We ran r2SCAN+rVV10 on FeBr3 (R-3) (+2.4% biaxial strain in the (0001) plane) and found that its volume per atom is 28.2 Å^3/atom.
When InAlN2 (R-3m) is calculated with WC (remark: doubtful), the m_e* is 0.19 mₑ.
When BaSrHf2O6 (P4/mmm) (+1% uniaxial strain along [001]) is calculated with SCAN, the m_e* is 0.48 mₑ.
When CdZn2Te3 (P63mc) is calculated with DFT-PBEsol, the unit-cell edge length a is 4.370 Å, the cell parameter along the c axis is 21.71 Å, the ρ is 5.789 g/cm3 and the mean NN distance is 2.658 Å.
We ran SCAN on Cu3PSb (P3m1) (under 2 GPa) and found that its DOS near E_F (about ±0.2 eV) is 0.512 states/eV per atom.
We ran DFT-PBE on InNi2Sb (Immm) (under 6 GPa) and found that its lowest Γ-point phonon frequency excluding acoustic modes (imaginary reported as negative) is 89.18 cm-1.
When PtNi (R-3m) (fixed NiCu cell) is calculated with DFT (LDA), the net magnetic moment μ is 0.22 μB/atom. In experiments on unstrained Ni0.5Pt0.5 (alloy, Fm-3m), the saturation moment per atom is 0.22 μB (average moment per atom).
We ran RPBE on PdCo3 (Cmmm) and found that its net magnetic moment μ is 1.43 μB/atom.
When NaCl-type VH is calculated with WC, the DOS near E_F (about ±0.2 eV) is 0.792 states/eV per atom and the avg. Fermi velocity v_F is 3.034 10⁵ m/s.
When Sn2ZnNi (P-3m1) (-3% (0001) biaxial strain, out-of-plane dimension fixed) is calculated with SevenNet-l3i5 (machine-learned potential), the lowest Γ-point phonon frequency excluding acoustic modes (imaginary reported as negative) is 109.8 cm-1.
We ran DFT-PBEsol on InPN2 (P3m1) (fixed InBN2 cell) and found that its mean NN distance is 1.772 Å and its mean distance between the P site and its first-shell neighbors is 1.610 Å.
We ran rSCAN on InKBr2 (P-3m1) (remark: doubtful: it includes the strain energy of another functional's geometry) and found that its E_f is -1.40 eV atom⁻¹.
When WMo3Te8 (Pmm2) (-1.6% biaxial strain in the (010) plane) is calculated with HSE06@PBE, the calculated direct gap E_g,dir is 1.190 eV.
We ran DFT-PBE on Bi4N3F3 (C2/m) (remark: doubtful) and found that its DOS near E_F (about ±0.2 eV) is 0.026 states/eV per atom.
When NiRuGeSi (Pm) (-3% (001) biaxial strain, out-of-plane dimension fixed) is calculated with DFT-PBE, the strain energy per atom is 34.13 meV per atom and the mean in-plane stress (negative in compression) is -14.27 GPa.
When Ga3In5Te8 (C2) ((100) biaxial strain, ε = +1.6%) is calculated with PET-OMAD-S (machine-learned potential), the volume per atom is 30.1 Å^3/atom.
We ran DFT-PBE on NiZr2 (I4/mcm) (under 1.5 GPa) and found that its DOS near E_F (about ±0.2 eV) is 1.008 states/eV per atom.
We ran MACE-MPA-0 (machine-learned potential) on Sn2Cu3Ag3 (Pm) ((001) biaxial strain, ε = -1.5%) and found that its strain energy per atom is 2.547 meV per atom and its mean in-plane stress (negative in compression) is -1.592 GPa.
We ran DFT-r2SCAN on ZnCd3Pb2Se6 (P4/mmm) (under 2 GPa) and found that its DOS near E_F (about ±0.4 eV) is 0.114 states/eV per atom.
We ran DFT-PBE on Au3Mn3O8 (R32) (remark: doubtful) and found that its cell parameter along the c axis is 9.881 Å.
When CoFeMn (I4mm) is calculated with DFT-PBEsol (remark: doubtful), the DOS near E_F (about ±0.2 eV) is 1.488 states/eV per atom, the avg. Fermi velocity v_F is 2.554 10⁵ m/s, the DOS spin polarization near E_F is -26.41 % and the largest local magnetic moment (spin contribution) is 1.766 Bohr magnetons.
We ran DFT-PBEsol on HfZr3Mo2N6 (P-3m1) (-0.5% biaxial strain in the (11-20) plane) and found that its volume per atom is 11.2 Å^3/atom.
We ran DFT (LDA) on ScLuO3 (P3m1) and found that its ρ is 7.941 g/cm3, its mean NN distance is 2.120 Å, its unit-cell edge length a is 3.428 Å, its cell parameter along the c axis is 5.506 Å and its mean Lu-site bond distance (CN = 8) is 2.362 Å.
We ran LDA (VWN) on Pb4S2SeTe (Pm) (+2.25% (100) biaxial strain, out-of-plane dimension fixed) and found that its m_e* is 0.26 mₑ.
We ran DFT-PBE on Ga2AlSb3 (Imm2) (+2% uniaxial strain along [100]) (remark: without LO-TO splitting) and found that its top zone-centre optical mode is 298 cm-1.
We ran HSE06@PBE on TlO4Cl (F-43m) (+0.75% biaxial strain in the (110) plane) and found that its calculated energy band gap is 6.21 eV.
We ran DFT-PBEsol on cubic TaKO3 (-3.6% (001) biaxial strain, out-of-plane dimension fixed) and found that its mean NN distance is 2.097 Å, its minimum first-shell distance around Ta is 1.923 Å and its maximum distance from Ta to its first-shell neighbors is 1.995 Å.
When Sn2O (P-3m1) is calculated with DFT-r2SCAN, the DOS near E_F (about ±0.2 eV) is 0.359 states/eV per atom and the avg. Fermi velocity v_F is 10.55 10⁵ m/s.
When NiPtCo2Fe2 (Amm2) ((010) biaxial strain, ε = -1.2%) is calculated with DFT-PBEsol, the volume per atom is 11.5 Å^3/atom.
When Sr2BiNbO6 (P4/mmm) is calculated with DFT-PBE (remark: without LO-TO splitting), the top zone-centre optical mode is 748 cm-1.
When Al3B3N4P2 (Amm2) is calculated with SevenNet-l3i5 (machine-learned potential) (remark: doubtful: it includes the strain energy of another functional's geometry), the E_f is -0.40 eV atom⁻¹.
We ran rSCAN on CrMnO4 (Cmmm) (at 5 GPa) and found that its net magnetic moment μ is 0.17 μB/atom. As measured, Mn0.5Cr0.5O2 (alloy, orthorhombically distorted rutile, CaCl2 type, Pnnm) at ambient pressure has a saturation moment per atom of 0.107 μB.